Computed values

Calculations on CsBi2CuS4 (cesium bismuth copper sulfide) (space group Cmc21) with r²SCAN+rVV10 (remark: without LO-TO splitting) yield a top zone-centre optical mode of 306 cm^-1.
Calculations on LiAlF4 (lithium aluminum tetrafluoride) (space group F-43m) with r2SCAN (remark: without LO-TO splitting) yield a top zone-centre optical mode of 792 cm^-1.
With r²SCAN+rVV10, we obtain for La2CBr2 (space group R-3m) (remark: without LO-TO splitting) a top zone-centre optical mode of 441 cm^-1.
With r2SCAN, we obtain for PbSnS2 (lead tin sulfide) (space group Pmc21) (remark: without LO-TO splitting) a top zone-centre optical mode of 293 cm^-1.
Calculations on Na3Th(PO4)(P2O7) (space group P-1) with r2SCAN (remark: without LO-TO splitting) yield a top zone-centre optical mode of 1201 cm^-1.
With r2SCAN, we obtain for CaSnP2Se6 (space group P-1) (remark: without LO-TO splitting) a top zone-centre optical mode of 477 cm^-1.
Calculations on BaZnO2 (space group P3121) with r²SCAN+rVV10 (remark: without LO-TO splitting) yield a top zone-centre optical mode of 638 cm^-1.
With r²SCAN+rVV10, we obtain for alpha-dipotassium ditelluride (remark: without LO-TO splitting) a top zone-centre optical mode of 175 cm^-1.
Calculations on chalcopyrite copper aluminium ditelluride with r2SCAN (remark: without LO-TO splitting) yield a top zone-centre optical mode of 319 cm^-1.
With r2SCAN, we obtain for Pb2SnF6 (lead tin fluoride) (space group P2/c) (remark: without LO-TO splitting) a top zone-centre optical mode of 440 cm^-1.
With r²SCAN+rVV10, we obtain for ZnInGaO4 (space group R3m) (remark: without LO-TO splitting) a top zone-centre optical mode of 655 cm^-1.
With r²SCAN+rVV10, we obtain for RbAuSe (rubidium gold selenide) (space group Cmcm) (remark: without LO-TO splitting) a top zone-centre optical mode of 235 cm^-1.
Calculations on Cs2LaLuS4 (cesium lanthanum lutetium sulfide) (space group P-3m1) with r²SCAN+rVV10 (remark: without LO-TO splitting) yield a top zone-centre optical mode of 285 cm^-1.
With r2SCAN, we obtain for GdFeO3-type erbium orthoaluminate (remark: without LO-TO splitting) a top zone-centre optical mode of 738 cm^-1.
With HSE06, we obtain for K2(ClF4)(HF2) (space group C2/m) (remark: without LO-TO splitting) a top zone-centre optical mode of 1371 cm^-1.
Calculations on monoclinic rubidium tantalate (space group C2/m) with r2SCAN (remark: without LO-TO splitting) yield a top zone-centre optical mode of 876 cm^-1.
With r²SCAN+rVV10, we obtain for Na3Cu3P2 (space group P-3m1) (remark: without LO-TO splitting) a top zone-centre optical mode of 402 cm^-1.
With HSE06, we obtain for NaScTi2O6 (space group R3) (remark: without LO-TO splitting) a top zone-centre optical mode of 830 cm^-1.
Calculations on Cs2Bi2GeTe5 (space group R3m) with r²SCAN+rVV10 (remark: without LO-TO splitting) yield a top zone-centre optical mode of 155 cm^-1.
Calculations on LuTeI (space group Pmmn) with r²SCAN+rVV10 (remark: without LO-TO splitting) yield a top zone-centre optical mode of 153 cm^-1.
With r²SCAN+rVV10, we obtain for Li2Si7O15 (space group Aem2) (remark: without LO-TO splitting) a top zone-centre optical mode of 1241 cm^-1.
With r²SCAN+rVV10, we obtain for CdIn2Te4 (cadmium indium telluride) (space group I4/m) (remark: without LO-TO splitting) a top zone-centre optical mode of 192 cm^-1. In experiments on CdIn2Te4 (I-42m), the highest zone-centre phonon is 169 cm⁻¹ (infrared reflectivity).
With HSE06, we obtain for ZnSi(BO3)2 (space group R-3) (remark: without LO-TO splitting) a top zone-centre optical mode of 1283 cm^-1.
Calculations on TaO2(ClO2) (space group Cc) with r²SCAN+rVV10 (remark: without LO-TO splitting) yield a top zone-centre optical mode of 959 cm^-1.